Computed values

compound; symmetry; system; functional; remark; result; experiment
trigonal ordered Sc0.25Ga0.25Al0.5N; P3m1; -; MACE-MPA-0 (machine-learned potential); -; lowest q = 0 optical phonon frequency ν_opt (minus sign if imaginary) 96.39 1/cm; -
monoclinic ordered Mg0.4Cd0.6Se0.4S0.6; Cm; -; GGA-PBEsol; -; "orientationally averaged electronic relative permittivity ε_r,∞ 5.696; mean long-wavelength refractive index 2.387"; -
Ti5Nb3; P4/mmm; -; GGA-PBEsol; -; "elastic stiffness constant C33 163.3 GPa; elastic stiffness constant C44 15.59 GPa; Poisson's ratio (Voigt–Reuss–Hill average) 0.422; longitudinal acoustic velocity (polycrystalline average) 5.055 km/s; transverse sound velocity v_t of the polycrystalline aggregate 1.855 km/s; Debye temperature derived from elastic moduli 244.7 K"; -
orthorhombic Zn5Hf; Cmmm; -; r²SCAN; -; "lattice parameter a 3.990 angstrom; cell parameter along the b axis 11.29 angstrom; lattice parameter c 4.092 angstrom; density ρ 9.108 g cm⁻³; average nearest-neighbor distance 2.662 angstrom"; -
orthorhombic ordered Hg0.75Zn0.25Se; Amm2; under 2 GPa pressure; HSE; -; atomic volume 26.8 A^3/atom; -
tetragonal Al4FeHf3; P4/mmm; -; MS-B86bl; -; electronic density of states near the Fermi level (within about 0.2 eV) 0.561 states/eV per atom; -
orthorhombic LaBa3; Pmm2; -; r²SCAN; -; atomic volume 54.9 A^3/atom; -
orthorhombic RhIr2W; Cmcm; -; GGA-PBEsol; -; formation energy from the elements -0.35 eV atom⁻¹; -
monoclinic ordered TiS1.25Se0.75; Pm; -; r2SCAN+rVV10; without LO-TO splitting; ω_max(Γ) 381 1/cm; -
orthorhombic Li2GeSe2Te; Imm2; -; GAM; -; formation energy from the elements -0.60 eV atom⁻¹; -
trigonal SnIn2MgO6; P-3m1; -; rVV10; -; lowest q = 0 optical phonon frequency ν_opt (minus sign if imaginary) 55.98 1/cm; -
tetragonal Al3CuNiIr; P4mm; -; HSE; -; bulk modulus K 176 GPa; -
tetragonal Ga3ZnLa; I-4m2; -; r²SCAN; -; "electronic density of states near the Fermi level (within about 0.2 eV) 0.238 states/eV per atom; direction-averaged ω_p 3.769 eV; basal-plane Drude plasma energy ħω_p 4.183 eV; Drude plasma energy ħω_p along the c axis 2.761 eV; direction-averaged ρλ 25.57 10⁻¹⁶ Ω m²; basal-plane ρλ 21.84 10⁻¹⁶ Ω m²"; -
tetragonal AgPrO; P4/nmm; -; MACE-MPA-0 (machine-learned potential); without LO-TO splitting; ω_max(Γ) 446 1/cm; -
VMo3Ga2C2; P3m1; -; r²SCAN; -; "density ρ 8.114 g cm⁻³; average nearest-neighbor distance 2.242 angstrom; lattice parameter a 3.017 angstrom; lattice parameter c 13.04 angstrom; V-site bond length averaged over the 3 nearest neighbours 2.026 angstrom"; -
Cs3Ag3P2; R-3m; -; BLYP; doubtful: it relaxed to a cell whose proportions differ from the given one's by over 8%; effective mass of electrons 0.33 m_0; -
monoclinic ordered In0.25Al0.5Ga0.25As0.5Sb0.5; Pm; +0.75% biaxial strain parallel to (010); r²SCAN; -; "E(ε) − E(0) 1.195 meV per atom; mean in-plane stress σ_∥ (positive = tensile) 0.931 GPa"; -
rhombohedral NbO; R-3m; -; GGA-PBEsol; without LO-TO splitting; ω_max(Γ) 393 1/cm; -
rhombohedral GaNiCu3Zr; R3m; -; GGA-PBEsol; doubtful: the cell and its end members may not have kept one structure; mixing enthalpy with respect to F-43m ZrNi4Ga and F-43m ZrCu4Ga -40.96 meV per atom; -
cubic Lu3MgC; Pm-3m; lattice parameters set to MgY3C values; GGA-PBEsol; -; electronic density of states near the Fermi level (within about 0.2 eV) 1.138 states/eV per atom; -
Hf2SnGeO8; Cmmm; -; GGA-PBEsol; -; effective mass of electrons 0.34 m_0; -
wolframite-type TaInO4; -; -1% biaxial strain parallel to (001); HSE12s; -; lowest q = 0 optical phonon frequency ν_opt (minus sign if imaginary) 115.5 1/cm; -
tetragonal Au2RuY3; P4/mmm; -; r²SCAN; -; "lattice parameter a 3.499 angstrom; lattice parameter c 10.71 angstrom; density ρ 9.652 g cm⁻³; average nearest-neighbor distance 3.026 angstrom"; -
GeNb3C3Sn; Pmm2; +0.5% biaxial strain in the (001) plane; r2SCAN+rVV10; -; "lattice parameter a 3.487 angstrom; cell parameter along the b axis 3.502 angstrom; lattice parameter c 11.04 angstrom; density ρ 6.234 g cm⁻³; average nearest-neighbor distance 2.150 angstrom; shortest C–neighbor distance in the first coordination shell 2.031 angstrom"; -
monoclinic Ba4O3F2; C2/m; -; HLE17; doubtful; hole effective mass (harmonic mean over directions) 4.400 m_0; -
D022 Pd3V; I4/mmm; -; GGA-PBEsol; -; "electronic density of states near the Fermi level (within about 0.2 eV) 0.834 states/eV per atom; mean Fermi velocity ⟨v_F⟩ 2.910 10⁵ m/s; spin polarization around the Fermi energy 20.20 %; largest atomic spin magnetic moment 0.337 μB"; -
ε-Bi2O3; -; +1.5% biaxial strain parallel to (100); LDA; -; calculated min. direct gap 2.028 eV; unstrained Bi2O3 (β, tetragonal, P-421c): band gap 2.58 eV
Ir2NiAu2; R-3m; -; LDA; doubtful: it includes the strain energy of another functional's geometry; formation energy from the elements 0.26 eV atom⁻¹; -
trigonal Ta2Si3C5; P3m1; -2.25% uniaxial strain parallel to [0001]; r²SCAN; -; calculated energy band gap 0.00 eV; -
orthorhombic GaZnAgTi; Pmmm; -; r²SCAN; -; formation energy from the elements -0.20 eV atom⁻¹; -
zircon-type VYO4; -; +1% uniaxial strain parallel to [001]; GGA-PBEsol; without LO-TO splitting; ω_max(Γ) 898 1/cm; unstrained VYO4 (I41/amd): highest zone-centre phonon 891 cm⁻¹ (powder, FT-Raman)
moncheite (PtTe2); -; +0.5% uniaxial strain parallel to [11-20]; GGA-PBEsol; -; lowest q = 0 optical phonon frequency ν_opt (minus sign if imaginary) 104.1 1/cm; -